First-principles data

Mg3Mn3CrO8 (space group No. 12) was studied in PBE+U, where its energy of formation equals -2.4 eV/atom. wurtzite indium arsenide (-1% biaxial strain in the (0001) plane) was studied in PET-OMat-S+D3(BJ) (machine-learned potential), where its lowest optical phonon at the zone centre (negative if imaginary) equals 35.40 cm⁻¹. Within mBJ, Sn2GeSiO8 (space group No. 47) (+1.5% shear strain between [010] and [100]) is found to have a computed band gap of 2.9 eV. A two-dimensional crystal of Pb2NBr was studied in GGA-PBEsol, where its mean distance to the nearest neighbour equals 2.445 Å, its height between the outermost atoms equals 8.869 Å, its lattice constant a equals 3.782 Å, its lattice constant b equals 4.692 Å and its mean distance from the Pb site to its first shell of neighbours equals 2.328 Å. güggenite (MgCu2O3) (-1.5% biaxial strain in the (001) plane) was studied in GGA-PBEsol, where its longest distance from O to its first shell of neighbours equals 2.182 Å and its strain normal to the (001) plane equals 1.563 %. Within GGA-PBEsol, CuPTe2 (space group No. 166) (remark: without LO-TO splitting) is found to have a top optical phonon of 272 cm-1. Within GGA-PBE, rhombohedral potassium niobate (+0.5% uniaxial strain along [11-20]) is found to have a mean electron mass of 0.71 m_e. Within GGA-PBEsol, zinc-blende boron phosphide (space group No. 216) (-3% biaxial strain in the (111) plane) is found to have a lattice constant a of 4.442 Å, a density of 3.171 g/cm³, a mean distance to the nearest neighbour of 1.914 Å, a shortest distance from B to its first shell of neighbours of 1.914 Å, a longest distance from B to its first shell of neighbours of 1.951 Å and a strain normal to the (111) plane of 0.674 %. In the lab, unstrained BP (cubic, F-43m) shows a density of 2.97 g/cm³ (theoretical density). In the lab, unstrained BP (zincblende, F-43m) shows a = 4.538 Å (298 K). Within GGA-PBE, Pb2SSe (space group No. 166) (-1.5% uniaxial strain along [1-100], other dimensions held) (remark: without LO-TO splitting) is found to have a top optical phonon of 186 cm-1. Within MS2, InGaAl2O6 (space group No. 8) (remark: doubtful: it includes the strain energy of another functional's geometry) is found to have an energy of formation of -2.3 eV/atom. Ga3AlP2As2 (space group No. 24) was studied in GGA-PBE, where its volume equals 22 Å³/atom. SrNiOS (space group No. 47) was studied in BLYP (remark: doubtful), where its spin polarisation near the Fermi level equals -57.23 % and its largest spin moment on one atom equals 0.441 μB. Within PET-MAD-S 1.6 (machine-learned potential), AgZnGaAs2 (space group No. 10) is found to have an energy of formation of 0.1 eV/atom. GeSi3O8 (space group No. 12) was studied in GGA-PBE, where its shortest distance from Si to its first shell of neighbours equals 1.771 Å and its longest distance from Si to its first shell of neighbours equals 1.872 Å. A two-dimensional crystal of MoSTe (+1% biaxial strain in its plane) was studied in PET-OMat-S (machine-learned potential) (remark: without LO-TO splitting), where its top optical phonon equals 410 cm-1. Within PBE0, GeSi4 (space group R-3m) (+1.5% uniaxial strain along [1-100]) is found to have a computed smallest direct gap of 2.369 eV. Within HSE, InSb (indium antimonide) (space group No. 59) is found to have a computed band gap of 0.0 eV. Experimentally, InSb (sphalerite, F-43m) has a band gap of 0.17 eV (300 K, direct). Within optB88-vdW, Bi2Pd (space group No. 139) is found to have an elastic Debye temperature of 122.5 K. In experiments on it, the Debye temperature is 138 K (tetragonal beta phase, single crystal, calorimetric, relaxation calorimetry). Sn4S3Se5 (space group No. 8) (Cm order with 54% unlike pairs) was studied in PET-OMat-S+D3(BJ) (machine-learned potential), where its energy of formation equals -0.4 eV/atom. CaPbSn2O6 (space group P4/mmm) was studied in GGA-PBEsol, where its volume equals 13 Å³/atom. Ba2CuS3 (space group No. 174) (at 6 GPa) was studied in GGA-PBEsol (remark: doubtful: the average over energy may be far from the value at the Fermi level itself, and can even change the other way), where its density of states within about 0.2 eV of the Fermi level equals 0.927 states/eV per atom. Ga3P2As (space group C2221) was studied in GGA-PBE, where its energy relative to the I-4m2 order equals -2.184 meV/atom. Within GGA-PBEsol, cubic cesium manganese fluoride (on the lattice of CsCdF3) is found to have a net moment of 1.0 μB/atom. Within SevenNet-l3i5 (machine-learned potential), Ba3TaTi2O9 (space group Cmmm) is found to have a volume of 14 Å³/atom. Within LDA, SbIn2As3 (space group No. 187) is found to have a computed band gap of 0.0 eV. Within GGA-PBE, a sheet of BN (+1.2% uniaxial strain along a shortest lattice vector) is found to have a mean distance to the nearest neighbour of 1.450 Å, a height between the outermost atoms of 0.000 Å, a shortest distance from B to its first shell of neighbours of 1.450 Å, a longest distance from B to its first shell of neighbours of 1.460 Å and a transverse strain in the plane of -0.263 %. SnSi3 (space group No. 115) was studied in GGA-PBEsol (remark: without LO-TO splitting), where its top optical phonon equals 454 cm-1. Hf2ZrSiO8 (space group No. 119) (+0.75% biaxial strain in the (001) plane) was studied in PET-OMat-S (machine-learned potential), where its energy relative to the unstrained cell equals 1.378 meV/atom and its mean in-plane stress, positive in tension equals 2.428 GPa. Within GGA-PBEsol, In2GaAlO6 (space group No. 187) (+2.25% uniaxial strain along [0001], other dimensions held) is found to have a lowest optical phonon at the zone centre (negative if imaginary) of 84.19 cm⁻¹, a mean electronic relative permittivity of 4.314 and a long-wavelength refractive index (mean over directions) of 2.077. Within r²SCAN, WMoO6 (space group No. 123) (at 4 GPa) is found to have a change in volume of -1.581 %. Within GGA-PBE, InGa2AlP4 (space group No. 8) (remark: doubtful) is found to have a mean electron mass of 0.12 m_e. InGa3Te4 (space group No. 156) (on the lattice of InGa3Se4) was studied in PBE+D3(BJ), where its mean distance to the nearest neighbour equals 2.534 Å and its mean distance from the Te site to its 3 nearest neighbours equals 2.628 Å.